First-principles data

compound & symmetry & method & result & experimental value \\
\hline
CTGS (Ca$_3$Ga$_3$TaSi$_2$O$_{14}$) & - & Boltzmann equation in r2SCAN & r2SCAN BTE mode-averaged phonon linewidth normalized by frequency at 300 K 13.44 % & - \\
TaSbO$_4$ & Pnna & HSE06+D3 & calculated band gap 4.14 eV & TaSbO4 (Pna21): band gap = 3.7 eV (powder, diffuse reflectance) \\